Cs3HgBr5 (Pnma): calculated and measured properties

Volume: calculated: r²SCAN+rVV10 39.6 Å³/atom | measured: 40.47 Å³/atom (diffraction)